Q: What does PET-OMat-S (machine-learned potential) give for NiWO4 (P2/c) (+1.5% uniaxial strain along [010])?
A: The atomic volume is 11 Å³/atom.
In the lab, unstrained NiWO4 (P2/c) shows a volume of 10.65 Å³/atom (diffraction).